Crystal & Symmetry & Theory & Calculated band-gap energy [eV] & expt. \\
\hline
W$_{2}$IrB$_{2}$ & Fddd, #70 & r2SCAN & 0.00 & - \\
CeCdF$_{6}$ & P2$_{1}$/m, #11 & r²SCAN+U & 2.73 & - \\
SrTa$_{2}$O$_{6}$ & P$\bar{3}$1m, #162 & r2SCAN & 4.95 & SrTa2O6 (Pnma): band gap = 4.4 eV (powder, diffuse-reflection absorption spectroscopy) \\
AuPO$_{4}$ & C2/c, #15 & r2SCAN & 2.23 & - \\
Tl$_{2}$HgO$_{2}$ & P$\bar{3}$m1, #164 & HSE06 & 2.11 & - \\
Pd$_{5}$Cl$_{14}$ & C2/m, #12 & r2SCAN & 0.30 & - \\
K$_{3}$NaPt$_{2}$As$_{4}$ & Pmmn, #59 & HSE06 & 0.81 & - \\
Cu$_{9}$O$_{2}$(PO$_{4}$)$_{4}$(OH)$_{2}$ & P$\bar{1}$, #2 & HSE06 & 3.65 & - \\
Tl$_{2}$Cd$_{3}$Te$_{4}$ & Ibam, #72 & HSE06 & 1.06 & - \\
ordered EuI$_{1.5}$Br$_{0.5}$ & Pmc2$_{1}$, #26 & r²SCAN+rVV10 & 0.87 & - \\
AlSb$_{3}$O$_{8}$ & C2, #5 & r²SCANh & 3.77 & - \\
Cu2PdCl4 & P21/c & HSE06 & 1.55 & - \\